Simulation summary

Crystal & Space group & Method & Remark & Result & experiment \\
\hline
rock-salt ScBi & Fm-3m & DFT (r2SCAN) & - & energy of formation -0.84 eV/atom & - \\
Li6AsN & R-3m & DFT (PBEsol) & - & density 1.81 g/cm³; states at Fermi level 0.02 per eV per atom & - \\
TiTc3 & P4/mmm & DFT (r2SCAN) & - & volume 14.5 Å³/atom & - \\
Ti$_2$TaRe & No. 216 & DFT (r2SCAN) & - & net moment 0.62 μB/atom & - \\
MgWB4 & Immm & DFT (r2SCAN) & - & width of the hyperbolic range of photon energy 0.00 eV; chroma C* 7; lightness L* 73; redness a* 3; yellowness b* 7; least plasma energy over polarisations 3.22 eV & - \\
Ca$_3$ErGa$_2$ & No. 31 & DFT (r2SCAN) & - & volume 27.5 Å³/atom & - \\
LiLaAl$_2$ & No. 225 & DFT (r2SCAN) & - & density 3.65 g/cm³; energy above competing phases 206 meV/atom; cohesive energy 3.37 eV/atom; states at Fermi level 0.27 per eV per atom & - \\
Pd$_2$PtAg & No. 65 & anisotropic Eliashberg theory in PBEsol & - & superconducting temperature by anisotropic Eliashberg theory 0.0 K & - \\
SrCaPb$_2$S$_4$ & No. 99 & DFT (r2SCAN) & - & net moment 0.00 μB/atom & - \\
ThAuSi & No. 187 & DFT (r2SCAN) & - & energy of formation -0.85 eV/atom & - \\
Li$_2$MnF$_5$ & No. 15 & r²SCAN+U & - & volume 10.5 Å³/atom & volume = 10.62 Å³/atom (diffraction) \\
YbPtSn & No. 189 & DFT (PBEsol) & - & product of λ and the phonons' mean square energy 34 meV²; logarithmic mean energy of the phonons that couple 9.9 meV & - \\
KCu$_4$S$_3$ & No. 63 & DFT (PBE) & - & energy of formation -0.40 eV/atom & - \\
LiCaAl$_2$Si$_2$ & No. 194 & DFT (PBEsol) & - & volume 19.8 Å³/atom & - \\
monoclinic potassium hexabromotellurate & - & DFT (r2SCAN) & - & electronic permittivity by r2SCAN 3.91 & - \\
Tl2IBr & Cmcm & r²SCAN+rVV10 & - & mean electron mass 0.42 m_e & - \\
Sc2Ru2Rh4C & I4/mmm & r²SCAN+rVV10 & - & volume 13.8 Å³/atom & - \\
cesium ditungstate & No. 15 & DFT (r2SCAN) & - & computed least direct gap 5.04 eV & - \\
TiReRuGa & No. 216 & DFT (r2SCAN) & - & volume 14.3 Å³/atom & - \\
K2PdAs2 & Cmcm & r²SCAN+rVV10 & - & density 4.05 g/cm³; energy above competing phases -68 meV/atom; cohesive energy 3.09 eV/atom & - \\
Li$_2$VO$_3$ & No. 63 & r²SCAN+U & the magnetic order is undecided & net moment 0.00 μB/atom & - \\
PbHgI$_4$ & No. 8 & hybrid DFT (HSE06) & - & computed least direct gap 2.37 eV & - \\
mercury(II) hexafluorosilicate & No. 148 & DFT (r2SCAN) & - & density 5.71 g/cm³; energy above competing phases -21 meV/atom; cohesive energy 4.04 eV/atom & - \\
MgTiRhIr & No. 216 & DFT (PBEsol) & - & volume 14.3 Å³/atom & - \\